monoclinic Mg3Ga2Se6 (C2) (temperature: 300) was studied in Boltzmann equation in PET-MAD, on a structure that the potential relaxed and DFT didn't, where its mean lattice thermal conductivity at 300 K by the Boltzmann equation in a learned potential equals 7.15 W/(m K), its lattice thermal conductivity in its best direction at 300 K by the Boltzmann equation in a learned potential equals 8.12 W/(m K), its lattice thermal conductivity in its worst direction at 300 K by the Boltzmann equation in a learned potential equals 6.33 W/(m K), its ratio of the best direction's lattice thermal conductivity to the worst's at 300 K by the Boltzmann equation in a learned potential equals 1.28, its mean lattice thermal conductivity with one isotope of each element at 300 K by the Boltzmann equation in a learned potential equals 7.39 W/(m K) and its mean width of the phonons, as a share of their frequency, at 300 K by the Boltzmann equation in a learned potential equals 0.80 %.
orthorhombic LiCaTa2O6F (Imma) was studied in r2SCAN, where its formation energy equals -3.2 eV/atom.
rhombohedral LaCuO3 was studied in PBEsol, where its density equals 7.38 g/cm³, its energy above competing phases equals -18 meV/atom and its states at Fermi level equals 0.28 per eV per atom.
the orthorhombic Ca3Au2Bi2 (1 3 1) surface (Cmmm) was studied in r2SCAN, where its surface energy equals 0.6 J/m2.
orthorhombic CaAuGa (Pnma) was studied in r2SCAN, where its volume equals 21 Å³/atom. In the lab, it shows a volume of 21.31 Å³/atom (diffraction).
Within AMSET without the carriers' screening of phonons (r²SCAN's bands fitted to HSE06's, with spin-orbit coupling), monoclinic ordered CdSnSb0.5P1.5 (C2) is found to have a mobility of holes at 600 K by AMSET of 78 cm²/(V s), a peak power factor with holes at 600 K by AMSET of 31.0 μW/(cm K²), a Seebeck coefficient with 10¹⁹ holes per cm³ at 600 K by AMSET of 372 μV/K, a peak figure of merit with holes at 600 K for an assumed lattice of 0.93, a mobility of holes at 600 K by AMSET along the second-best axis of 72 cm²/(V s) and a rate at which polar phonons scatter holes in the pure crystal at 600 K of 38.7 per ps.
Within r2SCAN, orthorhombic lead aluminate (Ama2) is found to have a bulk modulus of 74 GPa.
monoclinic Sc3PdGa3 (C2/m) was studied in r2SCAN, where its shear modulus equals 47 GPa and its Young's modulus equals 121 GPa.
SrPbTi2O6 (P4/mmm) was studied in r2SCAN, where its density equals 6.70 g/cm³, its energy above competing phases equals 15 meV/atom and its cohesive energy equals 6.09 eV/atom.
Within r²SCAN+U, cubic Mn3Cr2Ge3O12 (Ia-3d) is found to have a largest atomic moment of 4.41 μB, a magnetisation of 1.12 T and a lead of parallel spins over the best other order of 1 meV per magnetic atom. In the lab, it shows a saturation moment per atom of 0.51 μB (garnet, extrapolated to 0 K; not saturated at 60 kOe).
Within r²SCAN, Reuss's bound at 300 K, cubic Ti3Zn2O (P4_132) is found to have a Reuss bulk modulus at 300 K by r2SCAN of 146.9 GPa.
Within r2SCAN, the monoclinic Ca5Si2N6 (1 1 -2) surface (C2/m) is found to have an ionization potential of 2.8 eV.